Crystal, Space group, Case, Functional, Remark, Highest zone-center phonon frequency [cm-1], measured
BrC3N, P21/m, external pressure of 2 GPa, HSE06+D3, without LO-TO splitting, 2398, -
BiPb2Sr, P4/mmm, -, GGA-PBEsol, without LO-TO splitting, 126, -
GeMgO8Sb2, C2/m, -, r2SCAN+D3(BJ)-ATM, without LO-TO splitting, 833, -
CsPdBr3, C2/m, +4.5% biaxial strain in the (100) plane, r2SCAN+D3(BJ)-ATM, without LO-TO splitting, 257, -
B2Ir3Sr, P6/mmm, -, HSE06, without LO-TO splitting, 660, -
CuIn2SbSe2, I-4m2, cell parameters taken from CuIn2AsSe2, PET-OMat-S+D3(BJ) (machine-learned potential), without LO-TO splitting, 224, -
AgSn2Te3, Immm, uniaxial strain ∥ [010]: +3%, r²SCAN, without LO-TO splitting, 120, -
2H-SnS2, P-3m1, at 1.5 GPa, r2SCAN+D3(BJ), without LO-TO splitting, 349, "SnS2 (P-3m1) at ambient pressure: highest zone-centre phonon = 339 cm⁻¹ (single crystal, room-temperature far-infrared reflectivity)"